Computed values

Within r²SCAN, TlGa3AlN5 in R3m, no. 160 is found to have a theoretical density of 6.894 g cm⁻³, a mean nearest-neighbour distance of 1.951 Å, a unit-cell parameter a of 3.242 Å, a c-axis length of 40.52 Å and an average N-site bond length (4 nearest neighbors) of 2.005 Å.
MnCoPt2Ni4 in Pmm2, no. 25 was studied in PBE, where its theoretical density equals 12.25 g cm⁻³, its mean nearest-neighbour distance equals 2.528 Å, its unit-cell parameter a equals 3.667 Å, its cell parameter along the b axis equals 3.717 Å, its c-axis length equals 7.350 Å and its average Co-site bond length (12 nearest neighbors) equals 2.554 Å.
Within PBE, MgZrO3 in I4/mcm, no. 140 is found to have a theoretical density of 4.286 g cm⁻³, a mean nearest-neighbour distance of 2.122 Å, a unit-cell parameter a of 5.622 Å, a c-axis length of 8.018 Å and an average Zr-site bond length (6 nearest neighbors) of 2.077 Å.
When ZrO2 (Fm-3m) is measured, the density is 5.9 g/cm³ (cubic, stabilised with CaO). cubic ZrO2 was studied in PBE, where its theoretical density equals 6.104 g cm⁻³.
Experiment gives Fe3Ga (Fm-3m) a = 5.812 Å. D03 Fe3Ga in Fm-3m, no. 225 was studied in PBE, where its theoretical density equals 8.258 g cm⁻³, its mean nearest-neighbour distance equals 2.493 Å, its unit-cell parameter a equals 5.757 Å and its average Ga-site bond length (8 nearest neighbors) equals 2.493 Å.
Experimentally, V2O5 (orthorhombic, Pmmn) has a density of 3.36 g/cm³. Within PBE, V2O5 in I4/mmm is found to have a theoretical density of 2.772 g cm⁻³, a mean nearest-neighbour distance of 1.790 Å, a unit-cell parameter a of 4.975 Å, a c-axis length of 8.804 Å and an average V-site bond length (5 nearest neighbors) of 1.803 Å.
SnMgS2 in P4mm, no. 99 was studied in rev-vdW-DF2, where its theoretical density equals 3.521 g cm⁻³, its mean nearest-neighbour distance equals 2.552 Å, its unit-cell parameter a equals 4.908 Å, its c-axis length equals 4.055 Å and its average S-site bond length (4 nearest neighbors) equals 2.634 Å.
Experimentally, BaMn2P2 (I4/mmm) has a = 4.038, c = 13.065 Å (ThCr2Si2-type tetragonal, 300 K, powder XRD). BaMn2P2 in I4/mmm was studied in PBEsol (remark: not the ground state), where its theoretical density equals 5.566 g cm⁻³, its mean nearest-neighbour distance equals 2.492 Å, its unit-cell parameter a equals 3.837 Å, its c-axis length equals 12.53 Å and its average P-site bond length (4 nearest neighbors) equals 2.289 Å.
Sn3ZnO4 in C2/m was studied in rev-vdW-DF2, where its theoretical density equals 5.881 g cm⁻³, its mean nearest-neighbour distance equals 2.201 Å, its unit-cell parameter a equals 6.464 Å, its cell parameter along the b axis equals 3.638 Å, its c-axis length equals 23.32 Å and its conventional-cell β equals 91.19 °.
Within PBE, BaSrHfSnO6 in F-43m, no. 216 is found to have a theoretical density of 7.131 g cm⁻³, a mean nearest-neighbour distance of 2.249 Å, a unit-cell parameter a of 8.319 Å and an average Sn-site bond length (6 nearest neighbors) of 2.075 Å.
Within PBE, Cr2MoO9 in Cmmm is found to have a theoretical density of 3.476 g cm⁻³, a mean nearest-neighbour distance of 1.823 Å, a unit-cell parameter a of 7.024 Å, a cell parameter along the b axis of 12.62 Å, a c-axis length of 3.707 Å and an average Cr-site bond length (6 nearest neighbors) of 1.823 Å.
Within PBEsol, Ta2RuN3 in P-6, no. 174 is found to have a theoretical density of 12.63 g cm⁻³, a mean nearest-neighbour distance of 2.045 Å, a unit-cell parameter a of 5.106 Å, a c-axis length of 2.940 Å and an average Ru-site bond length (6 nearest neighbors) of 2.178 Å.